Calculated properties

When α-PbO2-type TiO₂(110) surface (thickness t = 7.0 Å) is calculated with HSE06, the ionisation energy is 8.6 eV. Experimentally, TiO2 (P42/mnm) has an ionisation energy of 8.2 eV ((110) face).
When monoclinic Cs₂Pb₂STe₂(010) surface [C2/m] (thickness t = 10.5 Å) is calculated with HSE06, the ionisation energy is 3.9 eV.
When monoclinic SrCO₃(010) surface [P2₁/m] (thickness t = 5.1 Å) is calculated with LDA, the ionisation energy is 6.4 eV.
We ran r²SCAN on barite-type KBF₄(010) surface (thickness t = 8.2 Å) and found that its ionisation energy is 9.2 eV.
When monoclinic InGaNAs(010) surface [Cm] (thickness t = 7.4 Å) is calculated with r2SCAN+rVV10, the ionisation energy is 4.7 eV.
We ran WC on the (101) surface of V2MoO6 [P42/mnm] (8.1 Å film) and found that its ionisation energy is 5.4 eV.
We ran PBEsol on trigonal Al₄PAs₃(112̄0) surface [P3m1] (thickness t = 4.0 Å) and found that its ionisation energy is 5.8 eV.
When a free-standing 2D crystal of monoclinic ZrS₃ [P2₁/m] (thickness 1 layer) is calculated with HISS, the ionisation energy is 7.0 eV.
We ran TASK on cubic RbKNaSb(110) surface [F4̄3m] (thickness t = 11.5 Å) and found that its ionisation energy is 2.1 eV.
We ran HSE06 on monoclinic In₄AlP₄Sb(112̄0) surface [Cm] (thickness t = 8.4 Å) and found that its ionisation energy is 5.4 eV.
When orthorhombic CuSbTe(110) surface [Pnma] (thickness t = 8.2 Å) is calculated with SCAN+rVV10, the ionisation energy is 4.9 eV.
We ran PBEsol on orthorhombic In₃Al₂PAs₄(100) surface [Imm2] (thickness t = 6.2 Å) and found that its ionisation energy is 5.1 eV.
When orthorhombic KCaClBr₂(100) surface [Cmcm] (thickness t = 8.4 Å) is calculated with r2SCAN+D3(BJ)-ATM, the ionisation energy is 6.3 eV.
We ran PBEsol on trigonal SrCu₂Se₂(101̄1) surface [P3̄m1] (thickness t = 9.5 Å) and found that its ionisation energy is 3.7 eV.
We ran r2SCAN-L on a free-standing 2D crystal of orthorhombic WSeTe [Pmmn] (layer count 2) and found that its ionisation energy is 4.9 eV.
We ran r²SCAN on a thin (110)-oriented layer of ScCuSe₂ (film thickness ~11 Å, plane indexed on the ordered lattice, S replacing the outermost Se atoms) and found that its ionisation energy is 5.3 eV.
We ran LDA on double perovskite MgLa₂PtO₆(010) surface (thickness t = 11.3 Å) and found that its ionisation energy is 5.4 eV.
We ran LDA on the (11-20) surface of Cs2AgAuTe2 [P-6m2] (4.7 Å film) and found that its ionisation energy is 3.6 eV.
We ran r²SCAN on orthorhombic MgZnSe₂(010) surface [Pmc2₁] (thickness t = 21.3 Å) and found that its ionisation energy is 6.1 eV.
We ran HLE17 on a sheet of PbAt2 [R-3m] (3 layers) and found that its ionisation energy is 7.1 eV.
We ran rev-vdW-DF2 on a sheet of InGaSe2 [P3m1] (1 layer) (remark: doubtful) and found that its ionisation energy is 6.0 eV.
We ran r²SCAN on monoclinic YCuSTe(010) surface [P2₁/c] (thickness t = 7.4 Å) and found that its ionisation energy is 5.1 eV.
We ran LDA on a sheet of InTe [R-3m] (3 layers) and found that its ionisation energy is 4.9 eV.
We ran rVV10 on a free-standing 2D crystal of monoclinic Zr₃S₂Se₄ [C2/m] (layer count 3) and found that its ionisation energy is 5.8 eV.
When orthorhombic RbTl₂F₇(100) surface [Cmmm] (thickness t = 10.3 Å) is calculated with N12, the ionisation energy is 8.7 eV.
We ran WC on a sheet of Hf2Ti2SnS10 and found that its ionisation energy is 6.4 eV.
When monoclinic Ga₃BNAs₃(010) surface [Cm] (thickness t = 7.3 Å) is calculated with r2SCAN+rVV10, the ionisation energy is 5.3 eV.
We ran LDA on a thin (100)-oriented layer of Ba₂CdB₂O₆ (thickness ~8 Å, Pb replacing the outermost Ba atoms) and found that its ionisation energy is 5.9 eV.
When orthorhombic Rb₂GeClBr₃(100) surface [Immm] (thickness t = 10.3 Å) is calculated with HSE06, the ionisation energy is 5.2 eV.
When orthorhombic Ga₅PAs₃Sb(010) surface [Imm2] (thickness t = 4.0 Å) is calculated with HSE03, the ionisation energy is 5.1 eV.
When the (010) surface of Al2B2N3As [Cm] (5.3 Å film) is calculated with HSE06, the ionisation energy is 5.7 eV.
When orthorhombic Ga₂STe₂(100) surface [Imm2] (thickness t = 8.2 Å) is calculated with HSEsol+SOC, the ionisation energy is 6.0 eV.